HfSiC2 in P3m1
functional: HSE06@PBE
calculated band gap: 1.9 eV

GaScO$_3$ in #155
functional: PBEsol
formation energy: -2.8 eV per atom

cesium chloride (CsCl) in #221, (110) face, film thickness 14.0 Å
functional: PBE
ionization energy: 5.4 eV
expt.: CsCl (Pm-3m): ionisation energy = 7.71 eV (photoelectric threshold)

beryllium chloride (BeCl$_2$) in #164, two-dimensional (2D) nanosheet, 2 layers thick
functional: HSE06
calculated band gap: 7.3 eV

Si$_2$GeSn in #8
functional: r²SCAN
calculated band gap: 0.0 eV

Cu$_3$Sn (0001) surface in #194, film thickness 6.5 Å
functional: r2SCAN+D3(BJ)
calculated band gap: 0.0 eV
expt.: bulk Cu3Sn (Cmcm): band gap = 0 eV (metallic, no gap)

A15 Zr$_3$Sn in #223, Y$_\text{Zr}$, 1/24 substitution
functional: WC
remark: doubtful: it includes the strain energy of another functional's geometry
substitution energy: 0.2 eV

Sc$_4$In$_3$N$_7$ in #12, V$_\text{Sc}^{0}$ (site 1 of 2), 42-atom cell, chemical potentials of the pure elements
functional: PBE
remark: doubtful: it includes the strain energy of another functional's geometry
formation energy: 9.1 eV

tungsten difluoride dioxide (WO$_2$F$_2$) in #63, two-dimensional (2D) nanosheet, 2 layers thick
functional: LDA
electron affinity: 6.5 eV

Mg5Al3 in Amm2, Zn substituting for Al (site 2 of 3), 1 in 24
functional: PBE
substitution energy: -0.1 eV

Li$_2$GaAlO$_4$ in #12, Zn$_\text{Ga}$, 1/4 substitution
functional: PBE
remark: doubtful: it includes the strain energy of another functional's geometry
substitution energy: 2.8 eV

scandium (Sc) in #225
functional: PBEsol
remark: doubtful: the k-mesh, or the interpolation on it, may be too coarse
density of states within about 0.4 eV of the Fermi level: 1.787 states/eV per atom